Task: estimate the DFT (PBEsol) result for the Mg<sub>2</sub>Pb<sub>3</sub>S<sub>3</sub>Se<sub>2</sub>(11-20) surface in R3m (6.0 Å thick film).
Answer: surface energy σ 0.61 J m⁻²

Task: estimate the r2SCAN meta-GGA result for the neutral Cu<sub>i</sub> defect in LaSe<sub>2</sub> (lanthanum diselenide) in C2/m (supercell of 24 atoms).
Answer: maximum displacement of a host atom from its unrelaxed position 0.315 Å

Task: estimate the v2-sregTM result for CoHf<sub>5</sub>Zn<sub>4</sub> in P4/mmm.
Answer: computed band gap 0.00 eV

Q: What does PBEsol+DMFT give for Mo substituting for Ti in TiTaSn4 in I4/mcm (1 in 4)?
A: The largest local d moment surviving at long times in the paramagnet is 0.531 Bohr magnetons and the max. instantaneous d moment is 1.828 Bohr magnetons.

Q: What does DFT (PBEsol) give for the (100) surface of MgZn2SSe2 in I-4m2 (7.9 Å film)?
A: The electron affinity is 3.74 eV.

Task: estimate the HSE06 hybrid DFT result for the Rh<sub>4</sub>Sc(110) surface in I4/m (12.9 Å thick film).
Answer: density of electronic states g(E) within roughly 0.2 eV on either side of the Fermi level 0.642 states/eV per atom

Task: estimate the r²SCAN+rVV10+SOC result for the Mg<sub>Li</sub> defect in CdLiPSe<sub>4</sub> in I-4 (substitution level 1/5) (remark: doubtful: it includes the strain energy of another functional's geometry).
Answer: energy of substitution 0.98 eV

Task: estimate the r²SCAN-L result for Ga<sub>4</sub>V<sub>2</sub>Zr in I4/mmm.
Answer: E<sub>form</sub> -0.40 eV/atom

Task: estimate the rMS-RPBEl result for the Nb<sub>Zr</sub> defect in Hf<sub>3</sub>Rh<sub>2</sub>Zr in P4mm (substitution level 1/4).
Answer: density of electronic states g(E) within roughly 0.4 eV on either side of the Fermi level 0.723 states/eV per atom

Task: estimate the DFT (PBEsol) result for L12 FeNi<sub>3</sub> in Pm-3m.
Answer: a 3.489 Å
As measured, it has a = 3.545 Å (295 K).

Task: estimate the HSE06 hybrid DFT result for CdCu<sub>4</sub>Pb<sub>2</sub>Te<sub>8</sub>Zn in Amm2.
Answer: computed band gap 0.00 eV

Q: What does r2SCAN meta-GGA give for In<sub>2</sub>Mg<sub>7</sub> in P-31m?
A: The density of electronic states g(E) within roughly 0.4 eV on either side of the Fermi level is 0.371 states/eV per atom.

Q: What does MACE-MPA-0+D3(BJ) (machine-learned potential) give for a sheet of IrPS3Se in C2/m (1 layer)?
A: The E<sub>form</sub> is -0.24 eV/atom.

Task: estimate the r2SCAN meta-GGA result for the Ga<sub>3</sub>InP<sub>3</sub>Sb(11-20) surface in P3m1 (6.0 Å thick film).
Answer: electron affinity 4.46 eV

Task: estimate the DFT (PBEsol) result for InAsO<sub>4</sub> (indium arsenate) in I4<sub>1</sub>/amd.
Answer: E<sub>form</sub> -1.43 eV/atom
In the lab, InAsO4 (phase not stated) shows a formation enthalpy of -1.69 eV/atom (298 K).

Task: estimate the r2SCAN meta-GGA result for Bi2OSF2 in Pmc21 (remark: without LO-TO splitting).
Answer: highest-frequency Γ mode without LO–TO splitting 528 1/cm

Task: estimate the HSE06 hybrid DFT result for the Ge<sub>B</sub> defect (next to 1 C) in B<sub>6</sub>C in R-3m (substitution level 1/48).
Answer: energy of substitution 2.94 eV

Task: estimate the HSE06 hybrid DFT result for the Rb<sub>Ra</sub> defect in As<sub>3</sub>Ra in C2/m (substitution level 1/8) (remark: doubtful: it includes the strain energy of another functional's geometry).
Answer: energy of substitution 1.60 eV

Q: What does PET-OMAD-S (machine-learned potential) give for the Ag<sub>2</sub>GeS<sub>4</sub>Si(010) surface in Pmn2<sub>1</sub> (12.8 Å thick film)?
A: The surface energy σ is 0.18 J m⁻².

Task: estimate the r2SCAN meta-GGA result for the Au<sub>2</sub>Mg<sub>3</sub>Zn<sub>2</sub>(100) surface in Cmmm (10.1 Å thick film).
Answer: mean nearest-neighbor separation 2.657 Å, separation of the film's two opposite outermost atomic planes 8.662 Å and minimum atomic pair distance r<sub>min</sub> 2.445 Å

Q: What does r2SCAN meta-GGA give for the In<sub>Mg</sub> defect in HfMg<sub>2</sub>Sc<sub>3</sub> in P4/mmm (substitution level 1/8)?
A: The density of electronic states g(E) within roughly 0.4 eV on either side of the Fermi level is 0.955 states/eV per atom.

Q: What does EV93 give for a neutral Sn vacancy in Sc5Ga2Sn in Fmmm (32-atom cell)?
A: The density of electronic states g(E) within roughly 0.4 eV on either side of the Fermi level is 1.132 states/eV per atom.

Q: What does r²SCAN+SOC give for the BiCa<sub>2</sub>F(001) surface in P2<sub>1</sub>/c (10.3 Å thick film)?
A: The VBM depth below vacuum is 3.83 eV.

Task: estimate the HSE06 hybrid DFT result for the (010) surface of SrI2 in Pbca (22.7 Å film).
Answer: computed band gap 4.59 eV

Task: estimate the r²SCAN+D3(BJ) result for S<sub>4</sub>SnTa in P2<sub>1</sub>/m.
Answer: a 5.861 Å, lattice parameter b 3.513 Å and c-axis lattice parameter 12.44 Å

Q: What does optB88-vdW give for the Ag<sub>4</sub>PdSn(010) surface in C2/m (4.3 Å thick film) (remark: doubtful: it includes the strain energy of another functional's geometry)?
A: The surface energy σ is 0.86 J m⁻².

Q: What does r2SCAN meta-GGA give for the neutral Ge<sub>i</sub> defect in ZrGe (zirconium monogermanide) in Cmcm (supercell of 24 atoms)?
A: The maximum displacement of a host atom from its unrelaxed position is 0.493 Å.

Task: estimate the DD-RSH-CAM result for KBr<sub>3</sub> (potassium tribromide) in R-3m.
Answer: computed largest eigenvalue gap in the neighborhood of the Fermi level 4.940 eV and computed energy gap between occupied and unoccupied states 4.940 eV

Q: What does r2SCAN meta-GGA give for the neutral Ca<sub>Y</sub> defect in CaPd<sub>6</sub>Y in P-6m2 (supercell of 48 atoms)?
A: The average outward movement of the atoms coordinating the defect site is 0.015 Å and the maximum displacement of a host atom from its unrelaxed position is 0.018 Å.

Task: estimate the HSE06 hybrid DFT result for the CdRb<sub>2</sub>S<sub>4</sub>Zn<sub>2</sub>(010) surface in C2/m (5.8 Å thick film).
Answer: surface energy σ 0.52 J m⁻²

Q: What does DFT (PBEsol) give for the (100) face of GdCu2Ge2 in No. 139 (film thickness 4.0 Å)?
A: The mean nearest-neighbor separation is 2.501 Å, the separation of the film's two opposite outermost atomic planes is 2.486 Å and the minimum atomic pair distance r<sub>min</sub> is 2.392 Å.

Task: estimate the BEEF-vdW result for the Sr<sub>La</sub> defect (17-fold site) in La<sub>3</sub>Ru<sub>2</sub>Zn<sub>9</sub> in C2/m (substitution level 1/6).
Answer: density of electronic states g(E) within roughly 0.4 eV on either side of the Fermi level 0.655 states/eV per atom